{"compound": "Ba₃Sr₄O₇", "space_group": "Immm, no. 71", "system": "ε_[001] = -1.2%, uniaxial", "method": "DFT (r2SCAN)", "remark": "without LO-TO splitting", "highest phonon wavenumber at q = 0 (without LO–TO splitting) [cm-1]": 444}
{"compound": "CuZn2Ga", "space_group": "P4/mmm", "method": "DFT (PBEsol)", "V/N [Å^3/atom]": 14}
{"compound": "PbHgS₂", "space_group": "Pmc2₁, no. 26", "method": "hybrid DFT (HSE06)", "V/N [Å^3/atom]": 30}
{"compound": "Si₄Ge₃Sn", "space_group": "R3m, no. 160", "method": "DFT (r2SCAN)", "formation enthalpy [eV atom⁻¹]": 0.1}
{"compound": "FeNi₅", "space_group": "Cmmm, no. 65", "method": "EAM (force field)", "incompressibility [GPa]": 167}
{"compound": "luzonite-type InGa₃P₄", "space_group": "P-43m, no. 215", "method": "DFT (r2SCAN)", "remark": "doubtful", "κ_l,avg (300 K) [W/(m·K)]": 62.73, "average κ_L at 300 K (isotopically pure) [W/(m·K)]": 65.67}
{"compound": "FeSi₂", "space_group": "P4₂/mnm, no. 136", "system": "at the lattice parameters of FeGe₂", "method": "hybrid DFT (HSE06)", "calculated E_g (direct) [eV]": 1.755, "experimental value": "unstrained FeSi2 (β, Cmce): smallest direct gap = 0.87 eV (77 K, optical measurements)"}
{"compound": "hexagonal Ga₂S₃", "system": "+2% (0001) biaxial strain", "method": "GW (G₀W₀@PBEsol)", "calculated bandgap energy [eV]": 3.0, "experimental value": "unstrained Ga2S3 (monoclinic, Cc): band gap = 3.05 eV (single crystal, 300 K, thermoreflectance)"}
{"compound": "GaAlNP", "space_group": "P3m1, no. 156", "method": "r²SCAN-L", "formation enthalpy [eV atom⁻¹]": -0.6}
{"compound": "Sr₄S₃Se", "space_group": "Pm-3m, no. 221", "method": "PET-MAD-S 1.6+D3(BJ) (machine-learned potential)", "Hill shear modulus [GPa]": 35.20, "E_Hill [GPa]": 86.23, "elastic tensor component C11 [GPa]": 121.9, "elastic tensor component C12 [GPa]": 17.43, "elastic tensor component C44 [GPa]": 26.90, "Poisson's ratio (Hill)": 0.225}
{"compound": "Ca₅B₃O₉F", "space_group": "Cm, no. 8", "system": "ε_[010] = +1.5%, uniaxial", "method": "DFT (PBEsol)", "V/N [Å^3/atom]": 13, "experimental value": "unstrained Ca5B3O9F (Cm): volume = 12.59 Å³/atom (diffraction)"}
{"compound": "SrMg₂AsP", "space_group": "P3m1, no. 156", "system": "periodic 3/3 multilayer", "method": "DFT (PBEsol)", "κ_l,avg (300 K) [W/(m·K)]": 5.238, "300 K lattice thermal conductivity (LTC) transverse to the c axis [W/(m·K)]": 5.936, "lattice thermal conductivity parallel to c (300 K) [W/(m·K)]": 3.842, "average κ_L at 300 K (isotopically pure) [W/(m·K)]": 5.289}